Ba2TiS3Se in Immm, (010) surface, 12.2 Å film | HSE06 | conduction band minimum below the vacuum level 4.06 eV
hexagonal LaNiSb(11-20) slab in P63/mmc, thickness t = 8.7 Å | PBEsol | conduction band minimum below the vacuum level 3.69 eV
rhombohedral Hf3N4(10-11) slab in R-3m, thickness t = 14.6 Å | r2SCAN | conduction band minimum below the vacuum level 4.12 eV
monoclinic CrPS3Te in C2/m, nanosheet, layer count 2 | r2SCAN | conduction band minimum below the vacuum level 5.06 eV
orthorhombic KSr2RuO5(100) slab in Immm, thickness t = 7.7 Å | r2SCAN (remark: not the ground state) | conduction band minimum below the vacuum level 2.24 eV
orthorhombic BaSrCdAs2(100) slab in Cmc21, thickness t = 6.7 Å | r²SCAN+D3(BJ)-ATM | conduction band minimum below the vacuum level 3.01 eV
trigonal ordered Mg0.5Hg0.5Te(11-20) slab in P3m1, thickness t = 4.6 Å | HSE06 | conduction band minimum below the vacuum level 3.17 eV
Ca2CdO3, (001) film, about 10 Å thick ({110} on the underlying cubic axes), with Sr for the outermost Ca | rMGGAC | conduction band minimum below the vacuum level 0.93 eV
rhombohedral KO3I in R3m, (11-20) surface, 9.2 Å film | HSE06@PBE | conduction band minimum below the vacuum level 2.59 eV
KCrO2 in P63/mmc, (11-20) surface, 6.1 Å film | HSEsol (remark: not the ground state) | conduction band minimum below the vacuum level 0.82 eV
monoclinic Rb2ZnAsH(010) slab in P21/m, thickness t = 8.4 Å | HSE06 | conduction band minimum below the vacuum level 1.12 eV
tetragonal AlBN2(100) slab in P-4m2, thickness t = 12.6 Å | LAK | conduction band minimum below the vacuum level 2.97 eV
CdHgS2, (100) film, about 10 Å thick ({110} on the underlying cubic axes) | PBEsol | conduction band minimum below the vacuum level 4.76 eV
BiSb2GaSe6, nanosheet | r2SCAN (remark: doubtful) | conduction band minimum below the vacuum level 5.00 eV
GaSe, tellurium on the selenium site (site 1 of 3) in a sheet, sublattice concentration 1/18 | BLYP+D3(BJ) (remark: doubtful) | conduction band minimum below the vacuum level 3.32 eV
hexagonal MoTe2 in P-6m2, nanosheet, layer count 3 | HSE06 (remark: doubtful) | conduction band minimum below the vacuum level 3.79 eV [experiment: MoTe2 (P63/mmc): electron affinity 4.14 eV (film, 5.6 nm, UPS valence edge combined with the Tauc gap)]
rhombohedral ordered Cd0.8Zn0.2Se0.4Te0.6(11-20) slab in R3m, thickness t = 4.4 Å | PBEsol | conduction band minimum below the vacuum level 3.53 eV
tetragonal ordered In0.5Al0.5S(100) slab in I4/mcm, thickness t = 3.9 Å | r2SCAN | conduction band minimum below the vacuum level 5.07 eV
Sb2SSeTe, neutral Se-on-S antisite (site 2 of 2) in a sheet, 20-atom cell | r2SCAN | conduction band minimum below the vacuum level 4.49 eV
chalcopyrite BeGeAs2(110) slab, thickness t = 3.8 Å | PBEsol | conduction band minimum below the vacuum level 4.45 eV
orthorhombic KCuO2(100) slab in Cmcm, thickness t = 11.2 Å | r²SCAN+D3(BJ)-ATM | conduction band minimum below the vacuum level 3.38 eV
ZrI2, nanosheet | PBEsol | conduction band minimum below the vacuum level 3.69 eV
LaRh2B2N in I4/mmm, (100) surface, 3.9 Å film | r²SCAN+rVV10 | conduction band minimum below the vacuum level 3.94 eV
monoclinic ordered Mg0.5Hg0.5S(010) slab in Cm, thickness t = 3.8 Å | HISS | conduction band minimum below the vacuum level 3.39 eV
CsAuTeSe2 in C2/c, (001) surface, 3.6 Å film | HSE06 | conduction band minimum below the vacuum level 2.64 eV
tetragonal Ca2BiF(001) slab in P4/nmm, thickness t = 8.8 Å | r2SCAN | conduction band minimum below the vacuum level 2.24 eV
rhombohedral CuInS2(11-20) slab in R3m, thickness t = 7.8 Å | r2SCAN | conduction band minimum below the vacuum level 4.38 eV [experiment: CuInS2 (chalcopyrite, I-42d): electron affinity 4.04 eV]
alpha-B in R-3m, (10-11) surface, 4.0 Å film | r2SCAN | conduction band minimum below the vacuum level 5.10 eV
monoclinic ordered Sn0.5Ge0.5Se0.5Te0.5(010) slab in Cc, thickness t = 12.6 Å | LDA | conduction band minimum below the vacuum level 4.30 eV
Ga2Al2AsSb3 in Cm, (010) surface, 6.4 Å film | r2SCAN | conduction band minimum below the vacuum level 4.77 eV
monoclinic Sn3O4 in P21/c, nanosheet, layer count 2 | BEEF-vdW | conduction band minimum below the vacuum level 3.09 eV
SnGeSi in Imma, (010) surface, 8.4 Å film, hydrogen-capped | PBEsol | conduction band minimum below the vacuum level 3.77 eV